perovskite GdScO3: calculated and measured properties

Density
- calculated, BEEF-vdW: 6.44 g/cm³
- calculated, HSE: 6.65 g/cm³
- calculated, r²SCAN: 6.64 g/cm³
- calculated, GGA-PBEsol: 6.758 g/cm³
- calculated, r2SCAN+rVV10: 6.7 g/cm³
- calculated, GGA-PBE: 6.492 g/cm³
- lab: 6.638 g/cm³ (perovskite, from unit-cell volume)

Néel temperature
- calculated, r²SCAN: 4.7 K
- lab: 2.6 K (by magnetisation and heat capacity, on a single crystal)

Lattice thermal conductivity at 300 K
- calculated, r²SCAN: 4 W/(m K)
- lab: 3.5 W/(m K) (thermal conductivity, 350 K, 3-omega)